Simulation summary

As measured, TiH2 (Fm-3m) at ambient pressure has a resistivity of 71 μΩ cm (polycrystal, 298 K, AC impedance at 10 Hz). With DFT-PBEsol, we obtain for tetragonal titanium(II) hydride (pressure: 7.5 GPa) (remark: doubtful) a phonon-induced electrical resistivity parallel to the basal plane at room temperature of 18.80 uOhm cm, a phonon contribution to the c-axis resistivity at room temperature of 17.02 uOhm cm and an electron-phonon coupling constant λ of 0.217.
With DFT-PBEsol, we obtain for TaTiC₂ in P4/mmm (1/1 SL) a phonon-induced electrical resistivity parallel to the basal plane at room temperature of 13.86 uOhm cm, a phonon contribution to the c-axis resistivity at room temperature of 13.11 uOhm cm, an electron-phonon coupling constant λ of 0.476 and an electron MFP at room temperature of 7.160 nm.
With DFT-PBEsol, we obtain for Ti₂CN in R3̄m a phonon-induced electrical resistivity parallel to the basal plane at room temperature of 11.92 uOhm cm, a phonon contribution to the c-axis resistivity at room temperature of 12.21 uOhm cm, an electron-phonon coupling constant λ of 0.435 and an electron MFP at room temperature of 7.508 nm.
With DFT (r2SCAN), we obtain for NbTa2CN2 in P-6m2 (on the lattice of NbW2CN2) a phonon-induced electrical resistivity parallel to the basal plane at room temperature of 14.02 uOhm cm, a phonon contribution to the c-axis resistivity at room temperature of 68.26 uOhm cm, an electron-phonon coupling constant λ of 0.306 and an electron MFP at room temperature of 7.985 nm.
Experimentally, unstrained AuIn2 (Fm-3m) has a resistivity of 6.3 μΩ cm (273 K) and a resistivity of 8 μΩ cm (295 K, quoted from Jan et al.). With DFT-PBEsol, we obtain for blue gold (AuIn₂) (+1.6% biaxial strain parallel to (001), zero out-of-plane strain) a phonon-induced electrical resistivity parallel to the basal plane at room temperature of 8.136 uOhm cm, a phonon contribution to the c-axis resistivity at room temperature of 8.451 uOhm cm, an electron-phonon coupling constant λ of 0.411 and an electron MFP at room temperature of 14.73 nm.
In experiments on unstrained AlRu (Pm-3m), the resistivity is 14.3 μΩ cm (polycrystal, 300 K, van der Pauw). With DFT-PBEsol, we obtain for AlRu in P6₃/mmc (same cell size and shape as AlCu) a phonon-induced electrical resistivity parallel to the basal plane at room temperature of 21.73 uOhm cm, a phonon contribution to the c-axis resistivity at room temperature of 4.396 uOhm cm, an electron-phonon coupling constant λ of 0.372 and an electron MFP at room temperature of 6.832 nm.
In the lab, unstrained IrO2 (rutile, P42/mnm) shows a resistivity of 28 μΩ cm (single crystal, in the basal plane, 300 K, resistivity) and a resistivity of 49 μΩ cm (single crystal, along c, 300 K, resistivity). With DFT-PBEsol, we obtain for iridium(IV) oxide in P4₂/mnm (+0.8% (001) biaxial strain) a phonon-induced electrical resistivity parallel to the basal plane at room temperature of 7.285 uOhm cm, a phonon contribution to the c-axis resistivity at room temperature of 12.15 uOhm cm, an electron-phonon coupling constant λ of 0.160 and an electron MFP at room temperature of 15.56 nm.
Measurements on LaS (NaCl type, Fm-3m) find a resistivity of 30 μΩ cm. Calculations on lanthanum monosulphide in P6₃/mmc with DFT (r2SCAN) yield a phonon-induced electrical resistivity parallel to the basal plane at room temperature of 53.47 uOhm cm, a phonon contribution to the c-axis resistivity at room temperature of 26.93 uOhm cm, an electron-phonon coupling constant λ of 0.447 and an electron MFP at room temperature of 5.822 nm.
With DFT-PBEsol, we obtain for NbRe₂ in I4/mmm a phonon-induced electrical resistivity parallel to the basal plane at room temperature of 14.07 uOhm cm, a phonon contribution to the c-axis resistivity at room temperature of 17.47 uOhm cm, an electron-phonon coupling constant λ of 0.907 and an electron MFP at room temperature of 4.352 nm.
With DFT-PBEsol, we obtain for Ag₂Cd in R3̄m (same cell size and shape as Ag₂In) a phonon-induced electrical resistivity parallel to the basal plane at room temperature of 5.665 uOhm cm, a phonon contribution to the c-axis resistivity at room temperature of 4.281 uOhm cm, an electron-phonon coupling constant λ of 0.302 and an electron MFP at room temperature of 20.81 nm.
Calculations on IrCuAl₂ in P4/mmm (same cell size and shape as NiCuAl₂) with DFT-PBEsol yield a phonon-induced electrical resistivity parallel to the basal plane at room temperature of 8.733 uOhm cm, a phonon contribution to the c-axis resistivity at room temperature of 6.673 uOhm cm and an electron MFP at room temperature of 22.98 nm.
As measured, RuO2 (P42/mnm) at ambient pressure has a resistivity of 50 μΩ cm (approximate value) and a resistivity of 36 μΩ cm (along c, 295 K, AC four-probe). With DFT (r2SCAN), we obtain for ruthenia in P4₂/mnm (pressure: 6 GPa) a phonon-induced electrical resistivity parallel to the basal plane at room temperature of 29.14 uOhm cm, a phonon contribution to the c-axis resistivity at room temperature of 35.04 uOhm cm, an electron-phonon coupling constant λ of 0.624 and an electron MFP at room temperature of 5.716 nm.
Calculations on ZrTiC₂ in P4/mmm (1/1 SL) with DFT (r2SCAN) yield a phonon-induced electrical resistivity parallel to the basal plane at room temperature of 26.14 uOhm cm, a phonon contribution to the c-axis resistivity at room temperature of 25.39 uOhm cm, an electron-phonon coupling constant λ of 0.291 and an electron MFP at room temperature of 12.55 nm.
Calculations on TiAu in P4/nmm (on the lattice of TiCu) with DFT (r2SCAN) yield a phonon-induced electrical resistivity parallel to the basal plane at room temperature of 7.390 uOhm cm, a phonon contribution to the c-axis resistivity at room temperature of 19.69 uOhm cm, an electron-phonon coupling constant λ of 0.197 and an electron MFP at room temperature of 13.74 nm.
In experiments on Zn (P63/mmc), the resistivity is 5.91 μΩ cm (in the basal plane, 298 K), the resistivity is 6.1 μΩ cm (hexagonal, single crystal, along c, 298 K) and the electron–phonon coupling constant is 0.38 (hcp). With DFT-PBEsol, we obtain for hcp Zn in P63/mmc a phonon-induced electrical resistivity parallel to the basal plane at room temperature of 5.205 uOhm cm, a phonon contribution to the c-axis resistivity at room temperature of 4.895 uOhm cm, an electron-phonon coupling constant λ of 0.346 and an electron MFP at room temperature of 20.09 nm.
When MoC (hexagonal) at ambient pressure is measured, the resistivity is 50 μΩ cm. When MoC (phase not stated) at ambient pressure is measured, the electron–phonon coupling constant is 0.67. With DFT-PBEsol, we obtain for WC-type molybdenum monocarbide (pressure: 5 GPa) a phonon-induced electrical resistivity parallel to the basal plane at room temperature of 6.851 uOhm cm, a phonon contribution to the c-axis resistivity at room temperature of 8.013 uOhm cm, an electron-phonon coupling constant λ of 0.171 and an electron MFP at room temperature of 24.31 nm.